DFT results

r2SCAN meta-GGA run on orthorhombic LiCaSc₂C₄ (Immm, No. 71) finished: mean atomic volume = 12.8 Å^3/atom
r²SCAN, of the electrons alone, at long wavelengths run on gamma-germanium nitride (Fd-3m, No. 227) finished: index of refraction (n) = 2.512, birefringence δ = 0.000; vs observed: refractive index 2.4 (Brillouin scattering combined with laser ultrasonics)
r2SCAN meta-GGA run on Cs4(N3)3Br (P42/mmc) finished: net magnetic moment μ = 0.00 μ_B/atom
a learned potential, harmonic, on a structure that the potential relaxed and DFT didn't run on monoclinic Pb₂SnF₆ (P2/c, No. 13) finished: lowest Γ-point optical phonon frequency from a machine-learned potential (negative if imaginary) = 25 1/cm, ML-potential frequency of the top Gamma-point phonon excluding the LO shift = 456 1/cm, minimum phonon frequency over cell-doubling q-points with a machine-learned interatomic potential (negative values denote imaginary frequencies) = 11 1/cm, largest imaginary phonon frequency from a machine-learning potential (given as negative, 0 if none) = 0 1/cm, maximum phonon frequency (machine-learning potential) = 463 1/cm, MLIP-predicted mean phonon wavenumber = 172 1/cm
DFT (PBEsol) run on monoclinic TiNb₃CuGe (C2, No. 5) finished: logarithmic average phonon frequency ω_log = 17.4 meV, London magnetic penetration depth of the defect-free crystal = 79 nm, clean-limit coherence length = 697 nm, λ × mean-squared phonon energy = 159 meV²
r²SCAN+rVV10 run on tetragonal Sr₂ZnN₂ (I4/mmm, No. 139) finished: dn_avg/dP = 5.42 10⁻³ per GPa, maximum stress-optic coefficient = 18.64 per TPa, maximum M2 (longitudinal acoustic mode) = 24.18 10⁻¹⁵ s³/kg, largest Brillouin scattering figure of merit n⁷p²/ρv = 142 10⁻⁹ m² s/kg
r2SCAN meta-GGA run on orthorhombic BiZn₂O₂(PO₄) (Pnma, No. 62) finished: mean atomic volume = 12.3 Å^3/atom
r²SCAN+rVV10 run on monoclinic In₂Te₂BrCl (Pm, No. 6) finished: lowest optical phonon frequency ω_opt(Γ) = 20 1/cm, wavenumber of the highest vibrational mode at the Brillouin zone center with TO–LO splitting = 341 1/cm
r²SCAN+rVV10 run on cinnabar-type mercury selenide finished: net magnetic moment μ = 0.00 μ_B/atom
r2SCAN meta-GGA run on orthorhombic ZrCuGe(112) (Pnma, No. 62) finished: work function = 4.25 eV
r2SCAN meta-GGA run on orthorhombic BaNb₆O₁₆ (Amm2, No. 38) finished: computed EP at the smallest direct gap = 0.01 eV
r²SCAN+rVV10 run on tetragonal NaAlS₂ (I-42d, No. 122) finished: mass density = 2.14 g/cc, decomposition energy (negative if stable) = -45 meV/atom, atomisation energy per atom = 4.17 eV/atom
HSE06, of the electrons alone, at long wavelengths run on orthorhombic potassium metatitanate (Cmcm, No. 63) finished: birefringence δ = 0.154, index of refraction (n) = 1.718
r2SCAN meta-GGA run on tetragonal MnCrN₂ (P4/mmm, No. 123) finished: mean atomic volume = 9.1 Å^3/atom
r2SCAN meta-GGA run on cubic HfRh₂Zn (Fm-3m, No. 225) finished: hyperbolic window width ΔE = 0.00 eV, CIELAB chroma = 19, color coordinate L* = 72, redness (a*) = 19, color coordinate b* = 3, minimum plasma frequency over polarization directions = 2.94 eV
r2SCAN meta-GGA run on orthorhombic Tb₂MnN₃ (Immm, No. 71) finished: mass density = 8.83 g/cc, decomposition energy (negative if stable) = 7 meV/atom